Simulation summary

r2SCAN predicts that V4C2SnGe in P-6m2 (remark: doubtful: the average over energy may be far from the value at the Fermi level itself, and can even change the other way) has a density of states within about 0.2 eV of the Fermi level of 0.680 states/eV per atom.
PBEsol gives CuTe5 in Cmmm a density of states within about 0.2 eV of the Fermi level of 0.413 states/eV per atom.
In the lab, Fe3Ge (Pm-3m) shows an ordered moment of 2.2 μB (for Fe, by magnetisation measurements). LDA (VWN) predicts that D03 Fe3Ge has a density of states within about 0.2 eV of the Fermi level of 0.849 states/eV per atom, a mean Fermi velocity of 2.388 10⁵ m/s, a spin polarisation near the Fermi level of -12.67 % and a largest spin moment on one atom of 2.501 μB.
vdW-DF-cx gives Fe5Cd in Cmmm (lattice fixed to that of Fe5Zn) a density of states within about 0.2 eV of the Fermi level of 0.829 states/eV per atom, a spin polarisation near the Fermi level of -10.18 % and a largest spin moment on one atom of 2.257 μB.
HSE06 gives hexagonal VSi2 a density of states within about 0.2 eV of the Fermi level of 0.316 states/eV per atom.
r2SCAN predicts that TaW3C2N2 in Cm has a density of states within about 0.2 eV of the Fermi level of 0.211 states/eV per atom.
LDA predicts that merenskyite (PdTe2) (+1.5% (10-10) biaxial strain) has a density of states within about 0.2 eV of the Fermi level of 0.487 states/eV per atom, a mean Fermi velocity of 6.390 10⁵ m/s, an energy relative to the unstrained cell of 3.296 meV/atom and a mean in-plane stress, positive in tension of 1.546 GPa.
GFN1-xTB (tight binding) gives 2H-NbS2 (+2.25% (0001) biaxial strain) (remark: doubtful: it relaxed to a cell whose proportions differ from the given one's by over 8%) a density of states within about 0.2 eV of the Fermi level of 1.518 states/eV per atom, an energy relative to the unstrained cell of 7.971 meV/atom and a mean in-plane stress, positive in tension of 3.046 GPa.